Calculated properties

Cd4MgSe4Te (space group Imm2, No. 44) by PBEsol (remark: without LO-TO splitting) → maximum zone-center phonon frequency (no LO-TO splitting) 289 1/cm
I2Sr2Te (space group P-3m1, No. 164) by HSE06+BSE → binding energy E_bind of the lowest momentum-direct exciton 0.650 eV, photon energy of the first optically allowed exciton resonance 3.449 eV, n at 589 nm including e–h interaction 2.383
Al2SeY2 (space group R-3m, No. 166) by r2SCAN+SOC → N(E) within ~0.2 eV of EF 0.327 states/eV per atom
Nb3Ru (space group Fm-3m, No. 225), at p = 10 GPa by HSE06 (remark: without LO-TO splitting) → maximum zone-center phonon frequency (no LO-TO splitting) 251 1/cm
MoRuNi2 (space group Pmm2) by MACE-MPA-0 (machine-learned potential) → atomic volume 12.7 Å³/atom
CsIO3 (space group R3m, No. 160) by LDA → atomic volume 17.4 Å³/atom [measured: volume = 20.37 Å³/atom (296 K, diffraction)]
Ca3La2 (space group R-3m) by PBEsol → E_f 0.03 eV atom⁻¹
Al2Ni3Ti2Zn (space group P-4m2, No. 115) by MACE-MPA-0 (machine-learned potential) → E_f -0.51 eV atom⁻¹